* matlockite-type BaClF: r2SCANh isotropic shear modulus 21.0 GPa, isotropic Young's modulus 54.9 GPa, isotropic Poisson's ratio 0.305, elastic constant C11 77.8 GPa, elastic constant C12 25.9 GPa, elastic constant C13 37.4 GPa; vs observed: C11 71.9 GPa (sound velocities), C12 28.2 GPa (sound velocities), C13 31.9 GPa (sound velocities)
* ZrGeTe4 (Cmc2_1): vdW-DF3-opt2 lattice constant a 3.992 Å, lattice constant b 15.976 Å, lattice constant c 11.036 Å; vs observed: a = 3.979, b = 15.93, c = 10.996 Å (150 K, diffraction, on the paper's own axes)
* chalcopyrite CuGaS2: PBE lattice constant a 5.370 Å, lattice constant c 10.638 Å; vs observed: a = 5.36, c = 10.49 Å (tetragonal)
* K3B6O10Br (R3m), single point on the r2SCAN geometry: G₀W₀@HSE06 theoretical band gap 8.9 eV
* Bi4O3(BO3)2 (P2_1/c): PBE0 (remark: of the electrons alone, at long wavelengths) refractive index 2.15, birefringence 0.0451
* L12 NbRh3: optB86b-vdW elastic constant C33 424 GPa, elastic constant C44 191 GPa, elastic constant C66 191 GPa
* ZrS3 (P2_1/m): SCAN energy of formation -1.4 eV/atom; vs observed: formation enthalpy -619.8 kJ/mol (powder, assessed value from Chemical Thermodynamics of Zirconium)
* Bi12GeO20 (I23): revPBE bulk modulus 42 GPa; vs observed: bulk modulus 63.3 GPa
* KSbSe2 (P-1): MS2 (remark: it relaxed far from the starting structure) energy of formation -0.7 eV/atom
* L21 Ru2VGe: PBE energy of formation -0.3 eV/atom
* Zn2SiO4 (R-3): r2SCAN0 theoretical band gap 6.0 eV; vs observed: band gap 5.4 eV (willemite)
* Ca5(BO3)3F (Cm): revPBE+D3 volume 13 Å³/atom; vs observed: volume 12.59 Å³/atom (diffraction)